First-principles data

half-Heusler BiPdLa
functional: r2SCAN
energy of formation: -1.09 eV per atom

CsMnF6 in Pa-3
functional: r2SCAN+U
volume: 17.3 Å³ per atom

TlRh3B in Pm-3m
functional: r2SCAN
density: 12.24 g/cm³
energy above competing phases: 27 meV/atom
cohesive energy: 5.12 eV/atom
states at Fermi level: 0.68 per eV per atom

Ti2S2F in I4/mmm
functional: PBE
bulk modulus: 93 GPa

ScCuGe in P63mc
functional: r2SCAN
shear modulus: 76 GPa
Young's modulus: 186 GPa

Li2RhBi in F-43m
functional: r2SCAN
calculated band gap: 0.00 eV

zavaritskite (bismuth oxyfluoride) in P4/nmm
functional: PBE
volume: 15.0 Å³ per atom
observed: volume 14.57 Å³/atom (diffraction)

CdAs4 in P21/c
functional: r2SCAN
density: 5.57 g/cm³
cohesive energy: 2.59 eV/atom
states at Fermi level: 0.009 per eV per atom

Cu3KI4 in I222
functional: r2SCAN+rVV10
net moment: 0.00 μB per atom

CuLuTe2 in P3m1, compare: mixture
functional: PBEsol against the same mixture
energy in PBEsol above the mixture of its competing phases: 36 meV per atom

K3Sr2Y3Se8 in Pm
functional: r2SCAN+rVV10
volume: 29.1 Å³ per atom

CuLaSiH in P4/nmm
functional: r2SCAN
density: 5.86 g/cm³
energy above competing phases: 17 meV/atom
cohesive energy: 4.35 eV/atom
states at Fermi level: 0.36 per eV per atom

half-Heusler CuMgSb
functional: r2SCAN
volume: 19.7 Å³ per atom
observed: volume 19.55 Å³/atom (diffraction)

CaCu2S2 in I41/amd, compare: structure
functional: LDA against the same structure
energy in LDA above the lower structure in its try's report: 123 meV per atom

AlRbTe2O8 in C2/m
functional: HSE06
calculated least direct gap: 3.56 eV

Zr2V3Ir in P63/mmc
functional: r2SCAN
energy of formation: -0.45 eV per atom